DFT results

Formula  Space group  System  Functional  Result  observed
K2LiSbTe3  P213  temperature: 300  Boltzmann equation in PET-MAD, on a structure that the potential relaxed and DFT didn't  average lattice thermal conductivity at 300 K from the Boltzmann transport equation with a machine-learned potential 0.42 W/m·K; BTE-calculated κ$_{latt}$ in the direction of easiest heat flow at 300 K (ML interatomic potential) 0.42 W/m·K; LTC in the most thermally resistive direction at 300 K from the phonon Boltzmann equation with MLIP force constants 0.42 W/m·K; MLIP-based Boltzmann-transport lattice thermal conductivity anisotropy (highest/lowest direction) at 300 K 1.00; Tr(κ$_{L}$)/3 of the isotope-pure crystal at 300 K from the phonon Boltzmann equation with an ML interatomic potential 0.43 W/m·K; MLIP-predicted mean relative line width of the phonon modes at 300 K from the Peierls-Boltzmann equation 5.2 %  -
ThAgAsO  P4/nmm  temperature: 300  r2SCAN meta-GGA  largest principal value of the r2SCAN BTE lattice thermal conductivity tensor at 300 K 4.84 W/m·K; minimum principal component of κ$_{ph}$(300 K) from the BTE at the r²SCAN level 1.86 W/m·K; κ$_{L}$ anisotropy (max/min) at 300 K from the r²SCAN phonon BTE 2.60; average LTC at 300 K excluding isotope scattering, from r2SCAN Boltzmann transport calculations 3.85 W/m·K; mean relative phonon linewidth at 300 K (r2SCAN) 2.6 %; wave-like tunneling fraction of the lattice thermal conductivity at 300 K from the Boltzmann transport equation with r2SCAN 5 %  -
Sb$_{4}$O$_{5}$Br$_{2}$  P2$_{1}$/c  -  HSE06 hybrid DFT  calculated VBM–CBM gap 3.25 eV  band gap = 3.4 eV (powder, UV-vis absorption edge)
ZrMo$_{3}$  Pm$\bar{3}$n  -  r2SCAN+rVV10  volume per atom 17.2 Å³/atom  -
LaBO$_{3}$  R3m  -  r2SCAN, of the electrons alone, at long wavelengths  refractive index (RI) 1.936; birefringence Δn 0.134  LaBO3 (Pnma): refractive index = 1.8 (at 589 nm, least principal value)
rock-salt AgCl  -  -  r2SCAN meta-GGA  electron effective mass for density of states calculations 0.29 m₀; electron effective mass in the lightest direction 0.29 m₀; electron effective mass in the heaviest direction 0.29 m₀; hole density-of-states effective mass 6.62 m₀; smallest principal effective mass of holes 0.85 m₀; largest principal effective mass of holes 0.85 m₀  electron mass = 0.43 m_e (polaron mass, cyclotron resonance)
Bi$_{2}$NiTiO$_{6}$  P2$_{1}$/c  -  r2SCAN+U  max. atomic moment 1.70 Bohr magnetons; magnetisation μ$_{0M}$ 0.00 T; energetic preference for ferromagnetism over the lowest-lying alternative ordering -3.8 meV per magnetic atom  -
W$_{2}$MnB$_{2}$  P4/mbm  -  r2SCAN meta-GGA  Fermi velocity (RMS average) 4.60 10⁵ m/s  -